Within PBEsol, FeTe (Fm-3m, no. 225) (keeping the GaTe lattice) is found to have an average nearest-neighbor distance of 2.896 Å and an average nearest-neighbor distance at the 6-coordinate Fe site of 2.896 Å.

Within GLLB-SC, Na$_{2}$SeS (P6$_{3}$mc, no. 186) (+1.6% isotropic strain within the (10-10) plane) is found to have a harmonic mean of the directional hole effective masses of 1.055 m_0.

Within vdW-DF3-opt1, SiH4 (C2/c) (at 8 GPa) is found to have a volume per atom of 7.7 Å³ per atom.

Ga2S3 (I41md) (+2% uniaxial strain along [001], other dimensions held) was studied in r2SCAN, where its CBM effective mass equals 0.30 m_0.

Within v2-sregTM, Zr$_{3}$HfSe$_{2}$Te$_{6}$ (P2/m, no. 10) (+1.2% isotropic strain within the (010) plane) is found to have a computed band gap E$_{g}$ of 0.00 eV.

In$_{3}$AlGa$_{2}$P$_{3}$Sb$_{3}$ (P31c, no. 159) was studied in N12, where its configurational energy relative to the ordered P31m structure containing 67% unlike pairs equals -0.003 meV atom⁻¹.

Within r²SCAN+rVV10, BeFe$_{2}$Si (P4/mmm, no. 123) is found to have a magnetic moment of 0.33 μB/atom.

Within PBEsol, tetragonal WO$_{3}$ (P4/ncc, no. 130) (+3.6% uniaxial deformation along [100]) is found to have a cell parameter along the c axis of 7.775 Å, a calculated density of 6.841 g/cm³, an average nearest-neighbor distance of 1.847 Å, a shortest W–X distance (X in the first shell) of 1.780 Å, a first-shell W bond distance (max.) of 2.107 Å and a strain averaged over the two transverse directions of -1.272 %. Experiment gives unstrained WO3 (P21/c) a density of 7.16 g/cm³. Experiment gives unstrained WO3 (P4/ncc) a = 5.288, c = 7.863 Å (diffraction).

Fe$_{2}$PtPd$_{3}$Ni$_{2}$ (Pmmm, no. 47) was studied in MS-B86bl, where its DOS near E$_{F}$ (about ±0.2 eV) equals 0.709 states/eV per atom, its DOS spin polarization near E$_{F}$ equals -55.19 % and its largest atomic spin magnetic moment equals 3.341 μB.

Al$_{3}$InP$_{4}$S$_{12}$Se$_{4}$ (P1, no. 1) was studied in Hartree-Fock, where its threshold energy for strong absorption (10 per micrometer) equals 10.26 eV, its spectral reflectance at 589 nm equals 8.473 %, its refractive index at 589 nm equals 1.821, its Im(ñ) at 589 nm equals 0.000, its refractive index at 193 nm equals 1.972 and its Im(ñ) at 193 nm equals 0.000.

Within PBEsol, Hg2Zn5S5Se2 (R3m) (+0.8% biaxial strain in the (0001) plane) is found to have a computed direct gap E$_{g}$,dir of 0.624 eV.

Within HSE06, Sc$_{3}$Te$_{4}$ (I-43d, no. 220) (keeping the Np$_{3}$Te$_{4}$ lattice) is found to have a DOS near E$_{F}$ (about ±0.4 eV) of 0.711 states/eV per atom.

Ge$_{6}$SSe$_{2}$Te$_{3}$ (C2/m, no. 12) (external pressure of 1 GPa) was studied in r2SCAN, where its first-shell Se bond distance (max.) equals 2.844 Å and its dilatation ΔV/V equals -1.711 %.

Within PBEsol, Sc$_{3}$Si (Pm-3m, no. 221) is found to have a volume per atom of 19.2 Å³ per atom.

Within r2SCAN, Fe3Pt2Pd3 (P-4m2) (+4.5% biaxial strain in the (001) plane, other dimensions held) is found to have a magnetic moment of 1.43 μB/atom.

CoCuAl (I4mm) (+1.5% uniaxial strain along [100]) was studied in PET-OMat-S (machine-learned potential), where its volume per atom equals 12.0 Å³ per atom.

Fe$_{3}$Ni$_{5}$ (R-3m, no. 166) (-1.6% isotropic strain within the (0001) plane) was studied in PET-OMat-S (machine-learned potential), where its strain-induced change in total energy equals 7.073 meV atom⁻¹ and its mean in-plane normal stress in the tension-positive convention equals -6.213 GPa.

Pb$_{7}$S$_{5}$Se$_{2}$ (C2/m, no. 12) (+3% biaxial (001) strain at constant perpendicular cell length) was studied in r2SCAN, where its computed band gap E$_{g}$ equals 0.70 eV.

VMnNi$_{2}$ (I4/mmm, no. 139) was studied in PBEsol (remark: doubtful), where its magnetic moment equals 0.50 μB/atom.

PbGeAs$_{2}$O$_{8}$ (C2/m, no. 12) was studied in PBEsol, where its volume per atom equals 13.4 Å³ per atom.

Within PBEsol, CsCuF6 (R-3) (+0.5% biaxial strain in the (10-10) plane) is found to have a computed direct gap E$_{g}$,dir of 0.739 eV.

LaNiBi$_{2}$ (P4/nmm, no. 129) was studied in MACE-MPA-0 (machine-learned potential), where its volume per atom equals 26.6 Å³ per atom.

PtZn$_{2}$Ge (P6$_{3}$/mmc, no. 194) (+1.5% isotropic strain within the (0001) plane) was studied in PBEsol, where its volume per atom equals 16.1 Å³ per atom.

Within PBEsol, Ti$_{4}$Au (Fmmm, no. 69) (remark: doubtful: it relaxed to a cell whose proportions differ from the given one's by over 8%) is found to have a DOS near E$_{F}$ (about ±0.2 eV) of 1.267 states/eV per atom.